orthorhombic ZnBeSeTe (Pmm2)
functional: PBE+D3(BJ)
remark: without LO-TO splitting
highest zone-center phonon frequency: 417 cm⁻¹

AuZnAl (F-43m)
functional: GGA-PBE
remark: without LO-TO splitting
highest zone-center phonon frequency: 219 cm⁻¹

KNbO3 (P4mm)
functional: GGA-PBEsol
remark: without LO-TO splitting
highest zone-center phonon frequency: 584 cm⁻¹
experiment: KNbO3 (orthorhombic perovskite, Amm2): highest zone-centre phonon = 600 cm⁻¹ (ceramic, 300 K, Raman)

hexagonal SnBaNa2O4 (P-6m2)
functional: MACE-MPA-0 (machine-learned potential)
remark: without LO-TO splitting
highest zone-center phonon frequency: 636 cm⁻¹

tetragonal Ti2ZrN3 (I4/mmm), under biaxial strain of -1% in the (001) plane
functional: PET-MAD-S 1.6 (machine-learned potential)
remark: without LO-TO splitting
highest zone-center phonon frequency: 589 cm⁻¹

trigonal FePd (P-3m1)
functional: EAM (force field)
remark: without LO-TO splitting
highest zone-center phonon frequency: 251 cm⁻¹

cubic AgRbF3 (Pm-3m)
functional: DFT-LDA
remark: without LO-TO splitting
highest zone-center phonon frequency: 478 cm⁻¹
experiment: AgRbF3 (tetragonal distorted perovskite, I4/mcm): highest zone-centre phonon = 477 cm⁻¹ (powder, 300 K, Raman)

trigonal lithium aluminum disulfide (P3m1), under biaxial strain of +1.5% in the (0001) plane
functional: WC
remark: without LO-TO splitting
highest zone-center phonon frequency: 555 cm⁻¹